{"formula": "InGaAlP3", "sg": "Imm2", "case": "+3% biaxial strain in the (001) plane, other dimensions held", "xc": "PBE0@PBE", "calculated minimum direct energy gap [eV]": 2.372}
{"formula": "InAl3P4", "sg": "R3m", "xc": "WC", "calculated minimum direct energy gap [eV]": 1.963}
{"formula": "TaNbO5", "sg": "Pmn21", "case": "+2% uniaxial strain along [001]", "xc": "HSE06@PBE", "calculated minimum direct energy gap [eV]": 4.704}
{"formula": "LaLuNb2O8", "sg": "I-4", "xc": "mBJ", "calculated minimum direct energy gap [eV]": 4.827}
{"formula": "ScGaAl4N6", "sg": "P3m1", "xc": "DFT (PBE)", "calculated minimum direct energy gap [eV]": 3.078}
{"formula": "SiO2", "sg": "P6_222", "case": "+1.5% biaxial strain in the (10-10) plane, other dimensions held", "xc": "DFT (PBEsol)", "calculated minimum direct energy gap [eV]": 5.586, "observed": "unstrained SiO2 (P42/mnm): optical gap = 8.75 eV (single crystal, 290 K, optical absorption threshold)"}
{"formula": "ordered Sn0.5Ge0.5Se", "sg": "Pmc2_1", "case": "on the lattice of SnGeS2", "xc": "SCAN", "calculated minimum direct energy gap [eV]": 0.737}
{"formula": "cubic SrTiO3", "sg": "Pm-3m", "case": "started as Pm-3m", "xc": "DFT (PBE)", "calculated minimum direct energy gap [eV]": 2.256, "observed": "smallest direct gap = 3.77 eV (cubic perovskite, single crystal, 300 K, spectroscopic ellipsometry)"}
{"formula": "SiSe2", "sg": "Ibam", "case": "-3.6% uniaxial strain along [001], other dimensions held", "xc": "HSE03", "calculated minimum direct energy gap [eV]": 2.335}
{"formula": "MoTe2", "case": "sheet, -1.6% uniaxial strain in its plane, at right angles to a shortest lattice vector", "xc": "DFT (PBEsol)", "calculated minimum direct energy gap [eV]": 1.266}
{"formula": "Li2TaSbO6", "sg": "R3", "case": "at 9 GPa", "xc": "DFT (PBE)", "calculated minimum direct energy gap [eV]": 3.598}
{"formula": "Mg4ZrN4", "sg": "P-43m", "xc": "HSEsol", "calculated minimum direct energy gap [eV]": 4.011}